## Br3 Cl3 O1 P2 (space group P1̄, no. 2)
r2SCAN+D4 results
volume: 28.9 Å³/atom

## Br3 Hg1 Sc1 (space group P3̄, no. 147)
DFT-HSE06 results
calculated least direct gap: 0.68 eV

## As2 O1 Sr4 (space group I4/mmm, no. 139)
diffusion Monte Carlo on cohesion (with LDA's fixed nodes) results
cohesive energy by diffusion Monte Carlo: 4.00 eV per atom

## Cu1 Se1 Te1 Y1 (space group Pnma, no. 62)
DFT-r2SCAN results
volume: 26.0 Å³/atom

## MnInBr3 (space group Pnma)
r2SCAN+U+rVV10 results
largest atomic moment: 4.52 μB
magnetisation: 0.00 T
lead of parallel spins over the best other order: -1 meV per magnetic atom

## NiAs-type CrSb (space group P63/mmc)
DFT-r2SCAN results
volume: 20.9 Å³/atom
experiment: volume 19.88 Å³/atom (diffraction)

## La1 Mn2 O6 Te1 (space group P1, no. 1)
DFT-r2SCAN results
formation energy: -2.14 eV/atom

## Cs1 Pb2 Pd3 Tl3 (space group P3̄m1, no. 164)
DFT-r2SCAN results
density: 9.19 g/cm³
energy above competing phases: 35 meV/atom
cohesive energy: 3.00 eV/atom
states at Fermi level: 0.77 per eV per atom

## gray arsenic
r2SCAN+rVV10 results
magnetic moment: 0.00 μB/atom

## Ir1 P1 Zr1 (space group F4̄3m, no. 216)
DFT-r2SCAN results
density: 9.61 g/cm³
energy above competing phases: 182 meV/atom
cohesive energy: 6.48 eV/atom

## beryllium metaphosphate (BeP₂O₆) (space group I4̄2m, no. 121)
DFT-PBE results
volume: 16.0 Å³/atom
experiment: BeP2O6 (P21/c): volume 11.51 Å³/atom (diffraction)

## zinc blende mercuric telluride
DFT (LDA) results
volume: 33.3 Å³/atom
experiment: volume 33.70 Å³/atom (diffraction)

## As1 At3 Cd1 Mg2 (space group Pmm2, no. 25)
r2SCAN+rVV10 results
volume: 37.4 Å³/atom

## Ir1 Pd2 Tl3 Y3 (space group P6̄2m, no. 189)
DFT-r2SCAN results
volume: 22.1 Å³/atom

## NiCoO3 (space group R3)
r2SCAN+rVV10 results
calculated least direct gap: 0.36 eV

## AgInI4 (space group I-4)
DFT-HSE06 results
calculated least direct gap: 2.99 eV

## Co3 H6 Na1 (space group C2/m, no. 12)
DFT-r2SCAN results
density: 3.72 g/cm³
energy above competing phases: 31 meV/atom
cohesive energy: 3.00 eV/atom
states at Fermi level: 0.08 per eV per atom

## CF2 (space group Pnma)
r2SCAN+rVV10 results
magnetic moment: 0.00 μB/atom

## Co1 Ni1 Si2 W2 (space group Cmcm, no. 63), without spin polarization
DFT-r2SCAN results
shear modulus: 173 GPa
Young's modulus: 436 GPa

## seleninyl bromide (SeOBr₂) (space group P1̄, no. 2)
HSE06+D3 results
magnetic moment: 0.00 μB/atom

## Al1 C1 Ta1 Ti1 (space group P3̄m1, no. 164)
DFT-r2SCAN results
shear modulus: 128.6 GPa
Young's modulus: 310 GPa

## Ho2Cr2C3 (space group C2/m)
DFT-PBE results
formation energy: -0.33 eV/atom

## Al2 Lu2 Re1 Ru3 (space group Pn3̄m, no. 224)
DFT-r2SCAN results
volume: 15.8 Å³/atom

## Bi1 F6 K2 Tl1 (space group P2₁, no. 4)
r2SCAN+rVV10 results
formation energy: -2.64 eV/atom

## Co3 S4 Zn1 (space group I4̄2m, no. 121)
DFT-r2SCAN results
density: 4.18 g/cm³
energy above competing phases: 18 meV/atom
cohesive energy: 4.04 eV/atom

## CaMn2F6 (space group Immm)
DFT-r2SCAN results
largest atomic moment: 4.37 μB
magnetisation: 0.00 T
lead of parallel spins over the best other order: -11 meV per magnetic atom

## Au1 Cr2 Pt1 (space group I4/mmm, no. 139)
DFT-PBE results
volume: 15.1 Å³/atom

## Li1 Te2 Tl1 (space group I4̄2d, no. 122)
DFT-PBE results
formation energy: -0.45 eV/atom

## F4 Li1 O1 Ta1 (space group C2/c, no. 15)
r2SCAN+rVV10 results
shear modulus: 27 GPa
Young's modulus: 68 GPa

## V4Al (space group R-3m)
DFT-r2SCAN results
volume: 14.1 Å³/atom

## LiN2 (space group P63/mmc)
DFT-r2SCAN results
magnetic moment: 0.00 μB/atom

## Fe3 Mn1 Zr2 (space group Pmna, no. 53)
DFT-r2SCAN results
density: 7.41 g/cm³
energy above competing phases: 8 meV/atom
cohesive energy: 4.95 eV/atom
states at Fermi level: 0.34 per eV per atom